Calculated properties

CsCd4Al5Te12 in P1 was studied in HSE06+D3, where its calculated minimum direct band gap equals 2.74 eV, its calculated Eg (with SOC) equals 2.50 eV, its density equals 5.31 g cm⁻³ and its signed distance to the hull of all other phases (positive above) equals -8 meV per atom.
Within r2SCAN+U, the (110) surface of MnTi2O6 in P42/mnm (on: cation) is found to have an energy change upon H₂O adsorption on a metal or metalloid ion of -1.03 eV and an energy change upon NH₃ adsorption on a metal or metalloid ion of -1.54 eV.
RbHf₄Ta₂N₉ in P1̄ was studied in r2SCAN meta-GGA, where its bulk modulus B equals 81 GPa.
Within r2SCAN meta-GGA, ZrPd₂Pt in Cmcm is found to have a bulk modulus B of 204 GPa.
The (001) surface of Ba3ScRuAsO4 in P4/nmm was studied in DFT (PBEsol), where its surface energy σ equals 0.42 J/m2.
In the lab, CaCr2O4 (Pnma) shows a volume of 10.23 Å³/atom (diffraction). calcium chromite in Pnma was studied in r2SCAN+U, where its cell volume per atom equals 10.2 A^3/atom.
Within r2SCAN meta-GGA, a neutral calcium vacancy in CaAl₂Te₄ in I422 (Ca-rich limit) is found to have a defect formation energy of 5.05 eV.
La6Ga2Ge in P-62m was studied in r2SCAN meta-GGA, where its density equals 6.27 g cm⁻³, its signed distance to the hull of all other phases (positive above) equals 14 meV per atom, its cohesive energy per atom equals 4.26 eV/atom and its density of states at the Fermi level equals 0.77 per eV per atom.
Within learned potential, on a structure that it relaxed and DFT didn't, a (110) slab of V₄SiSb₂ in I4/mcm (slab: large) is found to have an O adsorption energy from a machine-learned potential (geometry optimized with that potential, not DFT) of -1.55 eV.
Pd₂WTe₆ in P3̄1m was studied in rev-vdW-DF2 (remark: the magnetic order is undecided), where its net spin moment equals 0.10 μB/atom.
Within r2SCAN meta-GGA, Na₃CaTi₄Si₈O₂₄ in P2 is found to have a shear elastic modulus of 61 GPa and a modulus of elasticity of 155 GPa.
Within r2SCAN meta-GGA, Hf₉C₆As₄ in P3̄m1 is found to have a net spin moment of 0.00 μB/atom.
Within RPA, on RPBE's structures, a (111) slab of PtGaSi in F4̄3m (sites: 2) is found to have a hydrogen adsorption energy in the random phase approximation of -0.36 eV, an adsorption energy of CO in the random phase approximation of -0.18 eV and an adsorption energy difference (H minus CO) in the random phase approximation of -0.17 eV.
LaGdBi₁₄Te₁₆Se₁₆ in P1 was studied in r2SCAN+rVV10, where its bulk modulus B equals 31 GPa.
Within r2SCAN+U, Sr₅Cu₂O₈ in I4/mmm is found to have a net spin moment of 0.00 μB/atom.
Within r2SCAN meta-GGA, RbAlAs₂S₅ in P1 is found to have a cell volume per atom of 26.8 A^3/atom.
Within r2SCAN meta-GGA, R-niobia is found to have a bulk modulus B of 159 GPa.
A (011̄5) slab of magnesium zirconium trioxide in R3c was studied in r2SCAN meta-GGA, where its surface energy σ equals 1.78 J/m2.
The (0001) surface of Ti9Ta11Ge8C16 in R-3m (slab: large) was studied in RPBE, where its ΔE_F (RPBE) equals -0.18 eV.
Within PBE0, Ca₁₆BiSi₇O₃₁F in Pm is found to have a cell volume per atom of 14.1 A^3/atom.
CsHg₂AuSi₂Te₆ in P1̄ was studied in r2SCAN+rVV10, where its density equals 6.07 g cm⁻³ and its cohesive energy per atom equals 2.80 eV/atom.
In experiments on Bi2Se3 (Pnma), the volume is 28.11 Å³/atom (diffraction). Within r2SCAN+rVV10, orthorhombic bismuth triselenide in Pnma is found to have a cell volume per atom of 28.4 A^3/atom.
La₃AsS₃ in P2₁3 was studied in r2SCAN meta-GGA, where its calculated band gap equals 1.39 eV.
Within r2SCAN+rVV10, TaAg₃Po₄ in P4̄3m is found to have a formation energy per atom of 0.01 eV/atom.